Computed values

## Ti2AlN MAX phase(11-20), 4.5-Å-thick slab
DFT-LDA results
calculated Eg: 0.0 eV
experiment: bulk Ti2AlN (MAX phase, P63/mmc): band gap 0 eV (a metal, no gap)

## rock-salt PbSe (space group Fm-3m)
HSE results
calculated Eg: 0.6 eV
experiment: band gap 0.28 eV (cubic, 298 K)

## TaNbP2 (space group Pmm2), (010) surface, 14.9 Å film
GGA-PBE results
calculated Eg: 0.0 eV

## WMoSi4, slab cut parallel to the (100) plane, approximately 8 Å in thickness, {001}-oriented in the parent tetragonal frame, arsenic in place of the outermost silicon
PW91 results
calculated Eg: 0.0 eV

## PbGe3STe3 (space group #6)
HSE06@PBE results
calculated Eg: 0.7 eV

## Cr3TaCN3(11-20) (space group #156), 4.1-Å-thick slab
r²SCAN results
remark: doubtful
calculated Eg: 0.0 eV

## In2GaN3(100) (space group #119), 6.9-Å-thick slab
HSEsol results
calculated Eg: 1.4 eV

## rutile-type ZrO2 (space group P42/mnm), (001) surface, 8.1 Å film
HSE results
calculated Eg: 4.6 eV
experiment: bulk ZrO2 (phase not stated): band gap 5.6 eV (nominal reported gap)

## Ag2FeNi3O8 (space group #166)
GGA-PBEsol results
calculated Eg: 0.0 eV

## InGa3Se4 (space group #8), 2D sheet, 1 layer thick
HSE06@PBE results
calculated Eg: 2.6 eV

## HfSi2N4 (space group Pm)
HSE06@PBE results
calculated Eg: 3.6 eV

## HZO (space group #7)
DFT-LDA results
calculated Eg: 4.0 eV

## hexagonal sodium bismuthide(0001) (space group #194), 4.8-Å-thick slab
GGA-PBEsol results
calculated Eg: 0.2 eV
experiment: Na3Bi (P63/mmc): band gap 0.36 eV (film, 1 layer, 5 K, scanning tunnelling spectroscopy)

## SnGeS2 (space group #26), 2D sheet, 1 layer thick
HSE06@PBE results
calculated Eg: 2.1 eV

## GaAl2Sb3, slab cut parallel to the (11-20) plane, film thickness ~9 Å, {110}-oriented with respect to the parent cubic axes, As in place of the outermost Sb
HSE06@PBE results
calculated Eg: 1.4 eV

## KCaCO3F(11-20) (space group #187), 10.3-Å-thick slab
r²SCAN results
calculated Eg: 4.7 eV

## molybdenum diphosphide(010) (space group #36), 22.3-Å-thick slab
GGA-PBEsol results
calculated Eg: 0.0 eV
experiment: bulk MoP2 (orthorhombic Cmc21): band gap 0 eV (metallic, no gap)

## LiGaS2 (space group P-3m1), (10-10) surface, 12.2 Å film
HSE06@PBE results
calculated Eg: 2.3 eV
experiment: bulk LiGaS2 (orthorhombic Pna21): band gap 4.15 eV (single crystal, optical absorption)

## Ga3PAsSb(11-20) (space group #156), 8.2-Å-thick slab
GGA-PBE results
calculated Eg: 1.0 eV

## zinc-blende gallium phosphide
PBEsol+D3(BJ) results
calculated Eg: 1.5 eV
experiment: band gap 2.25 eV (zincblende, 300 K)

## α-quartz SiO2 (space group P3221)
HSE06@PBE results
calculated Eg: 7.5 eV
experiment: band gap 9.0 eV (quartz, approximate)

## Rb4CaCd3Cl12 (space group #229)
DFT-LDA results
calculated Eg: 2.6 eV

## NaYF4, (11-20) film, about 8 Å thick ({110} on the underlying cubic axes), with Sb for the outermost Y
GGA-PBEsol results
calculated Eg: 4.7 eV

## wurtzite gallium nitride(10-10) (space group #186), 8.4-Å-thick slab
GGA-PBE results
calculated Eg: 1.5 eV
experiment: bulk GaN (2H, P63mc): band gap 3.4 eV